First-principles data

Crystal, Space group, lab value, Functional, Average volume per atom [A^3/atom]
AuBe5-type Ni₅Hf, -, -, r2SCAN, 12
Al₂Mg₂Te₂S₃, "P3̄m1, trigonal", -, r²SCAN+rVV10, 24
SnCo₃B, "Pm3̄m, cubic", -, r2SCAN, 11
alpha-Al2O3, R-3c, volume = 8.53 Å³/atom (diffraction), r2SCAN, 8